Simulation summary

Formula; Symmetry; Method; Result; experiment
NaTlS2; R-3m, No. 166; r2SCANh, of the electrons alone, at long wavelengths; "birefringence 0.490; refractive index 2.540"; -
CrB2; R-3m, No. 166; DFT-r2SCAN; volume 8 Å³/atom; CrB2 (P6/mmm): volume = 7.82 Å³/atom (diffraction)